DFT results

Crystal, Symmetry, Functional, Remark, Result, experiment
silver bismuth ruthenium selenide Ag18Bi5RuSe18, P1, r2SCAN+rVV10, -, largest atomic moment 0.51 μB; magnetisation 0.00 T; lead of parallel spins over the best other order -3 meV per magnetic atom, -
Hf3Co2In3 intermetallic, P-62m, r2SCAN meta-GGA, -, largest atomic moment 1.21 μB; magnetisation 0.00 T; size of the spin polarisation at Fermi level 0.00 %; lead of parallel spins over the best other order -78 meV per magnetic atom, -
ytterbium dodecaboride, Fm-3m, r2SCAN+rVV10, -, largest atomic moment 0.31 μB; magnetisation 0.00 T; size of the spin polarisation at Fermi level 0.00 %; lead of parallel spins over the best other order -5 meV per magnetic atom, -
GdPdPb intermetallic, P-62m, r2SCAN meta-GGA, the magnetic order is undecided, largest atomic moment 7.11 μB; magnetisation 0.00 T; size of the spin polarisation at Fermi level 0.00 %; lead of parallel spins over the best other order -2 meV per magnetic atom, -
Ti5ZnGa3 intermetallic, P63/mcm, r2SCAN meta-GGA, -, largest atomic moment 0.51 μB; magnetisation 0.00 T; size of the spin polarisation at Fermi level 0.00 %; lead of parallel spins over the best other order -5 meV per magnetic atom, -
vanadium gallium nitride V4Ga2N, I41/amd, r2SCAN meta-GGA, -, largest atomic moment 0.91 μB; magnetisation 0.32 T; size of the spin polarisation at Fermi level 15 %; lead of parallel spins over the best other order -22 meV per magnetic atom, -
Mn5ZnGa4, P4/mmm, r2SCAN meta-GGA, the magnetic order is undecided, largest atomic moment 3.50 μB; magnetisation 0.28 T; size of the spin polarisation at Fermi level 16 %; lead of parallel spins over the best other order -53 meV per magnetic atom, -
L10 FeNi, P4/mmm, r2SCAN meta-GGA, -, largest atomic moment 2.95 μB; magnetisation 1.85 T; size of the spin polarisation at Fermi level 55 %; lead of parallel spins over the best other order 137 meV per magnetic atom, "FeNi (alloy, Fm-3m): ordered moment 2.6 μB (for Fe, neutron diffuse scattering); FeNi (Fm-3m): saturation magnetisation 1.6 T (nominal composition, typical value)"